Computed values

[DFT (PBEsol)] orthorhombic tantalum(V) nitride(001), 15.4 Å thick film: computed smallest valence-to-conduction band gap at the same k-point = 1.344 eV
[hybrid DFT (HSE06)] BiSb3Te6 in Pm, no. 6: computed smallest valence-to-conduction band gap at the same k-point = 0.272 eV [experiment: BiSb3Te6 (alloy, R-3m): band gap 0.17 eV (FTIR absorption edge)]
[HSE06@PBE] BiSbTe3 in R3m, no. 160, freestanding sheet, 2-layer slab: computed smallest valence-to-conduction band gap at the same k-point = 0.717 eV
[hybrid DFT (HSE06)] InAlPAs in R3m, no. 160: computed smallest valence-to-conduction band gap at the same k-point = 1.812 eV
[PBE+D3(BJ)] sphalerite-type cadmium selenide(110), 8.6 Å thick film: computed smallest valence-to-conduction band gap at the same k-point = 1.398 eV [experiment: bulk CdSe (zincblende, F-43m): band gap 1.7 eV (300 K)]
[HSE06@PBE] Sn2SSe3 in Pc, sheet, 1 layer: computed smallest valence-to-conduction band gap at the same k-point = 1.652 eV
[HSEsol] In3PAs2 in C222_1, no. 20: computed smallest valence-to-conduction band gap at the same k-point = 0.686 eV [experiment: In3PAs2 (alloy, F-43m): band gap 0.7 eV (0 K, transmission edge and photoluminescence)]
[HSE06@PBE] germanium diselenide(110) in I-42d, no. 122, 8.6 Å thick film: computed smallest valence-to-conduction band gap at the same k-point = 2.448 eV [experiment: bulk GeSe2 (P21/c): band gap 2.5 eV (crystalline)]
[DFT (PBE)] LaTaO4 in Cmc21, (010) surface, 22.5 Å film: computed smallest valence-to-conduction band gap at the same k-point = 3.474 eV
[PBE+D3] InGaN2(010) in Pmc2_1, no. 26, 11.7 Å thick film: computed smallest valence-to-conduction band gap at the same k-point = 0.579 eV [experiment: In0.5Ga0.5N (alloy, wurtzite, P63mc): band gap 1.75 eV (film, 295 K, optical absorption)]
[PBE+D4] Al2GaNP2(11-20) in P3m1, no. 156, 3.6 Å thick film: computed smallest valence-to-conduction band gap at the same k-point = 1.849 eV
[HSE06@PBE] Sb4Se3Te3 in Cm, no. 8: computed smallest valence-to-conduction band gap at the same k-point = 0.224 eV
[PBE+D3] silica, (001) surface slab, about 7 Å thick, with sulfur in place of the outermost oxygen: computed smallest valence-to-conduction band gap at the same k-point = 2.899 eV
[revPBE+D3(BJ)] cubic indium nitride(110), 10.6 Å thick film: computed smallest valence-to-conduction band gap at the same k-point = 0.477 eV [experiment: bulk InN (zincblende, F-43m): band gap 0.61 eV (direct)]
[PBE0@PBE] LiO4I in I4_1/a, no. 88, freestanding sheet, 3-layer slab: computed smallest valence-to-conduction band gap at the same k-point = 4.776 eV
[PBE+D3] hexagonal diamond (carbon), (0001) slab, film thickness: 8.3 Å, termination: H (remark: doubtful): computed smallest valence-to-conduction band gap at the same k-point = 4.128 eV [experiment: bulk C (diamond, Fd-3m): smallest direct gap 7.02 eV (single crystal, 295 K, type IIb, optical)]
[HSE06@PBE] lithium thioindate in R3m, no. 160: computed smallest valence-to-conduction band gap at the same k-point = 2.906 eV [experiment: LiInS2 (orthorhombic wurtzite-type (beta-NaFeO2 type), Pna21): band gap 3.72 eV (single crystal, 80 K, optical absorption edge)]
[rev-vdW-DF2] thallium(I) oxide in R-3m, no. 166, freestanding sheet, number of layers: 1: computed smallest valence-to-conduction band gap at the same k-point = 0.826 eV
[PBE+D3(BJ)] InGaSe2 in P3m1, sheet, 1 layer: computed smallest valence-to-conduction band gap at the same k-point = 1.693 eV
[vdW-DF] tetragonal zircon BiVO4 in I41/amd, (110) surface, 5.2 Å film: computed smallest valence-to-conduction band gap at the same k-point = 3.163 eV
[HSE06@PBE] Al2AsP in Pmc2_1, no. 26: computed smallest valence-to-conduction band gap at the same k-point = 2.472 eV
[HSE06@PBE] Al2GaPAs2(100) in Imm2, no. 44, 4.0 Å thick film: computed smallest valence-to-conduction band gap at the same k-point = 2.714 eV
[DFT (PBEsol)] B20 RuGe in P2_13, no. 198 (remark: doubtful: the gap is so narrow that the bands may be crossed or inverted): computed smallest valence-to-conduction band gap at the same k-point = 0.249 eV [experiment: band gap 0.15 eV (B20 cubic, ceramic, electrical resistivity)]
[PBE+D3] 1T-SnSe2 in P-3m1, sheet, 1 layer: computed smallest valence-to-conduction band gap at the same k-point = 1.103 eV [experiment: bulk SnSe2 (CdI2 type (C6), P-3m1): smallest direct gap 1.62 eV (direct transition, optical absorption)]